## Ta4Mo3 [I4mm]
DFT (PBEsol) results
N(E) within ~0.2 eV of E_F: 0.792 states/eV per atom
E − E(C2/m): 38.96 meV per atom

## InB4P3Sb2 [R3m], on the lattice of InB4P3As2
r2SCAN+rVV10 results
N(E) within ~0.2 eV of E_F: 0.174 states/eV per atom

## Co₂HfSi₂ [I4/mmm]
r2SCAN+rVV10 results
N(E) within ~0.2 eV of E_F: 0.436 states/eV per atom

## Sc₃PtAu₂ [P4/mmm]
hybrid DFT (HSE06) results
N(E) within ~0.2 eV of E_F: 0.434 states/eV per atom

## Ta₂MnFeIr₂Al₂ [P-4m2]
DFT (PBEsol) results
N(E) within ~0.2 eV of E_F: 0.226 states/eV per atom
electron spin polarization in an energy window around E_F: 71.89 %
highest spin moment of any atom: 1.181 μB
magnetocrystalline anisotropy energy (MAE, easy axis positive): -0.041 meV per atom
magnetocrystalline anisotropy constant K (K > 0 for an easy axis): -0.470 MJ/m³
local orbital moment on the most magnetic species: 0.003 μB

## VNb₂CN₂ [P-3m1], using the TaNb₂CN₂ cell parameters
DFT (r2SCAN) results
N(E) within ~0.2 eV of E_F: 0.611 states/eV per atom
electron spin polarization in an energy window around E_F: 51.93 %
highest spin moment of any atom: 1.950 μB

## α-Zr [P63/mmc]
DFT (r2SCAN) results
N(E) within ~0.2 eV of E_F: 0.887 states/eV per atom
mean Fermi velocity ⟨v_F⟩: 3.384 10⁵ m/s

## MgLaPd₄In₂ [R-3m]
LDA (VWN) results
N(E) within ~0.2 eV of E_F: 0.466 states/eV per atom

## Mg₄IrPtAl₂ [P-6m2], at a pressure of 2 GPa
DFT (r2SCAN) results
N(E) within ~0.2 eV of E_F: 0.422 states/eV per atom

## CrV2S6 [C2/m]
r2SCAN+D3(BJ) results
remark: doubtful
N(E) within ~0.2 eV of E_F: 0.419 states/eV per atom

## Hf₂ZrTiSi₄ [Pm], -4.5% strain along the [100] axis, no transverse cell relaxation
revTPSS results
N(E) within ~0.2 eV of E_F: 0.236 states/eV per atom

## FeAu [Pm-3m]
DFT-LDA results
remark: not the ground state
N(E) within ~0.2 eV of E_F: 1.672 states/eV per atom
electron spin polarization in an energy window around E_F: -82.01 %
highest spin moment of any atom: 2.894 μB
lab value: FeAu (P4/mmm): ordered moment = 2.5 μB (film, for Fe)

## Sr2AuCuP2 [P-6m2], on the lattice of Sr2NiCuP2
LAK results
N(E) within ~0.2 eV of E_F: 0.233 states/eV per atom

## karelianite (V₂O₃)
LAK results
N(E) within ~0.2 eV of E_F: 0.338 states/eV per atom
electron spin polarization in an energy window around E_F: 100 %
highest spin moment of any atom: 1.891 μB
lab value: ordered moment = 1.2 μB (for V)

## NbNi₂Si₂ [I4/mmm]
TM results
N(E) within ~0.2 eV of E_F: 0.575 states/eV per atom

## Ti2PdNi3Al2 [P3m1], +1% uniaxial strain along [1-100]
DFT (PBEsol) results
N(E) within ~0.2 eV of E_F: 0.712 states/eV per atom
ΔE vs. the undeformed cell: 0.802 meV per atom
uniaxial stress σ (positive in tension): 1.952 GPa

## Fe7Ni [Pmmm], +2% biaxial strain in the (100) plane
DFT (PBEsol) results
N(E) within ~0.2 eV of E_F: 1.104 states/eV per atom
electron spin polarization in an energy window around E_F: -13.80 %
highest spin moment of any atom: 2.578 μB
half-trace of the in-plane stress tensor (compression negative): 4.059 GPa

## BiNiO₃ [R-3c]
OFR2 results
N(E) within ~0.2 eV of E_F: 0.404 states/eV per atom

## Lu₂O₂Cl₅ [Cmmm]
r2SCAN+SOC results
N(E) within ~0.2 eV of E_F: 1.478 states/eV per atom

## VMo₈ [I4/mmm]
DFT (PBEsol) results
N(E) within ~0.2 eV of E_F: 0.554 states/eV per atom
arithmetic mean of the Voigt and Reuss shear moduli: 124.1 GPa
Hill-averaged Young's modulus: 323.2 GPa
second-order elastic constant C11: 491.1 GPa
second-order elastic constant C12: 168.5 GPa
second-order elastic constant C13: 160.9 GPa

## Fe4CoPdNi2 [I4/mmm]
DFT (r2SCAN) results
N(E) within ~0.2 eV of E_F: 0.737 states/eV per atom
electron spin polarization in an energy window around E_F: -63.58 %
highest spin moment of any atom: 2.899 μB

## NdOBiS₂ [P4/nmm]
rev-vdW-DF2+SOC results
N(E) within ~0.2 eV of E_F: 0.887 states/eV per atom
highest spin moment of any atom: 2.763 μB
magnitude of the largest atomic orbital magnetic moment: 2.189 μB

## PtCuPTe₂ [Cmc2₁]
WC results
N(E) within ~0.2 eV of E_F: 0.250 states/eV per atom

## YFe₂GeP [I4mm], +1.2% [110] uniaxial strain
AM05 results
N(E) within ~0.2 eV of E_F: 0.549 states/eV per atom

## TaNbPd₄ [Cmmm], +2% (001) biaxial strain, out-of-plane dimension fixed
hybrid DFT (HSE06) results
N(E) within ~0.2 eV of E_F: 0.359 states/eV per atom
ΔE vs. the undeformed cell: 19.38 meV per atom
half-trace of the in-plane stress tensor (compression negative): 9.260 GPa

## Hf5C4O [R-3m]
r2SCAN+D3(BJ)-ATM+SOC results
N(E) within ~0.2 eV of E_F: 0.264 states/eV per atom

## Pt2Ga [P63/mmc], on the lattice of Pt2Al
HLE17 results
N(E) within ~0.2 eV of E_F: 0.216 states/eV per atom

## Pd₃Se₂ [R32]
hybrid DFT (HSE06) results
N(E) within ~0.2 eV of E_F: 0.290 states/eV per atom
arithmetic mean of the Voigt and Reuss shear moduli: 34.47 GPa
Hill-averaged Young's modulus: 92.19 GPa
second-order elastic constant C11: 145.2 GPa
second-order elastic constant C12: 91.76 GPa
second-order elastic constant C13: 56.42 GPa

## AlB2-type PuB₂, +3% strain along the [0001] axis, no transverse cell relaxation
DFT (PBEsol) results
remark: not the ground state
N(E) within ~0.2 eV of E_F: 1.839 states/eV per atom
mean Fermi velocity ⟨v_F⟩: 1.288 10⁵ m/s
electron spin polarization in an energy window around E_F: 72.35 %
highest spin moment of any atom: 3.759 μB
ΔE vs. the undeformed cell: 10.76 meV per atom
uniaxial stress σ (positive in tension): 9.753 GPa

## Ba₂Ag₃Se₂P₂ [I4/mmm]
hybrid DFT (HSE06) results
N(E) within ~0.2 eV of E_F: 0.151 states/eV per atom

## Ir5CuAl4 [P4/mmm], -1.5% biaxial strain in the (001) plane
DFT-LDA results
N(E) within ~0.2 eV of E_F: 0.281 states/eV per atom

## PdPtSi₂ [P4mm], +1% [100] uniaxial strain
DFT (r2SCAN) results
N(E) within ~0.2 eV of E_F: 0.181 states/eV per atom
mean Fermi velocity ⟨v_F⟩: 7.634 10⁵ m/s
ΔE vs. the undeformed cell: 0.535 meV per atom
uniaxial stress σ (positive in tension): 1.078 GPa